Calculations on MnFe₃ intermetallic (space group Cmmm, #65) with PBE yield a lattice parameter a of 2.806 Å, a b of 3.990 Å, a length of lattice vector c of 8.043 Å, a mass density of 8.204 g/cc and a ⟨d_NN⟩ of 2.439 Å.

Calculations on A15 Mo₃Pt (uniaxial strain ε = -2.4% along [111]) with PBEsol yield a lattice parameter a of 4.953 Å, a mass density of 13.21 g/cc, a ⟨d_NN⟩ of 2.548 Å, a shortest Mo–X distance (X in the first shell) of 2.477 Å, a maximum first-shell bond length around molybdenum of 3.115 Å and an average strain perpendicular to the loading direction of 1.022 %. As measured, unstrained Mo3Pt (Pm-3n) has a = 4.987 Å (diffraction).

Calculations on Ba₃B₂As₄ (space group P2₁2₁2₁, #19) with PBEsol yield a lattice parameter a of 4.766 Å, a b of 13.49 Å, a length of lattice vector c of 16.89 Å, a mass density of 4.483 g/cc, a ⟨d_NN⟩ of 2.299 Å and a shortest B–X distance (X in the first shell) of 1.862 Å.

Calculations on calcium lanthanum chromium oxide (CaLaCr₃O₇) (space group P2₁, #4) with PBE+U yield a lattice parameter a of 5.557 Å, a b of 7.541 Å, a length of lattice vector c of 7.524 Å and a ∠(a, c) of the conventional cell of 93.30 degrees.

With PBEsol, we obtain for BN (space group F-43m) (-3% uniaxial strain along [111]) a lattice parameter a of 3.575 Å, a mass density of 3.610 g/cc, a ⟨d_NN⟩ of 1.521 Å, a shortest B–X distance (X in the first shell) of 1.521 Å, a maximum first-shell bond length around boron of 1.557 Å and an average strain perpendicular to the loading direction of 0.259 %. Experiment gives unstrained BN (cubic (fcc), F-43m) a = 3.615 Å. Experiment gives unstrained BN (cubic, F-43m) a density of 3.5 g/cm³ (approximate).

Calculations on hafnium zirconium tin oxide (HfZrSnO₆) (space group P3m1, #156) (at p = 10 GPa) with PBE yield a lattice parameter a of 3.533 Å, a length of lattice vector c of 8.916 Å, a mass density of 8.347 g/cc, a ⟨d_NN⟩ of 2.174 Å, a shortest O–X distance (X in the first shell) of 2.167 Å and a maximum first-shell bond length around oxygen of 2.546 Å.

With PBE+D3(BJ), we obtain for SnSbCl (space group P3m1, #156) (at p = 4 GPa) a lattice parameter a of 4.238 Å, a length of lattice vector c of 5.218 Å, a mass density of 5.647 g/cc, a ⟨d_NN⟩ of 2.870 Å, a shortest Sn–X distance (X in the first shell) of 2.784 Å and a maximum first-shell bond length around tin of 3.040 Å.

Calculations on W₆PdZn intermetallic (space group P4/mmm, #123) (uniaxial strain ε = -0.8% along [110]) with PBE yield a lattice parameter a of 4.004 Å, a length of lattice vector c of 7.799 Å, a mass density of 16.93 g/cc, a ⟨d_NN⟩ of 2.788 Å, a shortest Zn–X distance (X in the first shell) of 2.782 Å and a maximum first-shell bond length around zinc of 2.838 Å.

Calculations on MoSSe (space group P3m1, #156) with PBE+D3(BJ) yield a lattice parameter a of 3.211 Å, a length of lattice vector c of 24.80 Å, a mass density of 6.209 g/cc, a ⟨d_NN⟩ of 2.454 Å, a shortest S–X distance (X in the first shell) of 2.404 Å and a maximum first-shell bond length around sulfur of 2.414 Å. In experiments on MoSSe (P3m1), a = 3.25 Å (film, 1 layer, 13 K, STM height profile).

With PBE, we obtain for Ni₅Pd₃ intermetallic (space group I4/mmm, #139) ((001) plane strained biaxially by +0.5%) a lattice parameter a of 5.325 Å, a length of lattice vector c of 7.209 Å, a mass density of 9.956 g/cc, a ⟨d_NN⟩ of 2.606 Å, a shortest Pd–X distance (X in the first shell) of 2.606 Å and a maximum first-shell bond length around palladium of 2.662 Å.

Calculations on AsAl2BN4 (space group Cm) (at 2 GPa) with PBEsol yield a lattice parameter a of 10.87 Å, a b of 2.833 Å, a length of lattice vector c of 4.875 Å, a mass density of 4.346 g/cc, a ⟨d_NN⟩ of 1.758 Å and a shortest Al–X distance (X in the first shell) of 1.848 Å.

Calculations on rhombohedral sodium niobate (space group R3c, #161) ((0001) plane strained biaxially by +2.4%) with PBEsol yield a lattice parameter a of 5.615 Å, a length of lattice vector c of 13.50 Å, a mass density of 4.429 g/cc, a ⟨d_NN⟩ of 2.021 Å, a shortest Na–X distance (X in the first shell) of 2.524 Å and a maximum first-shell bond length around sodium of 2.569 Å. Experiment gives unstrained NaNbO3 (R3c) a = 5.481, c = 13.685 Å (12 K, neutron powder diffraction). Experiment gives unstrained NaNbO3 (orthorhombic, Pbcm) a density of 4.55 g/cm³.

Calculations on lead tin sulfide (PbSnS₂) (space group R3̄m, #166) with PBE yield a lattice parameter a of 4.185 Å, a length of lattice vector c of 20.51 Å, a mass density of 6.247 g/cc and a ⟨d_NN⟩ of 2.943 Å. As measured, PbSnS2 (teallite, Pnma) has a density of 6.57 g/cm³ (calculated from X-ray cell).

With PBE+U, we obtain for europium zinc tungsten oxide (EuZnW₂O₈) (space group P2/c, #13) a lattice parameter a of 5.049 Å, a b of 6.590 Å, a length of lattice vector c of 11.18 Å and a ∠(a, c) of the conventional cell of 113.5 degrees.

With PBE, we obtain for Ga₄PAs₂Sb (space group Pm, #6) ((001) plane strained biaxially by -3.6%) a lattice parameter a of 5.590 Å, a b of 3.954 Å, a length of lattice vector c of 8.404 Å, a mass density of 5.199 g/cc, a ⟨d_NN⟩ of 2.431 Å and a shortest As–X distance (X in the first shell) of 2.439 Å.

With PBE, we obtain for molybdenum iron nitride (Mo₃FeN₄) (space group P2/m, #10) (uniaxial strain ε = +1.5% along [010]) a lattice parameter a of 4.919 Å, a b of 2.887 Å, a length of lattice vector c of 5.571 Å, a mass density of 8.390 g/cc, a ⟨d_NN⟩ of 2.129 Å and a shortest N–X distance (X in the first shell) of 2.117 Å.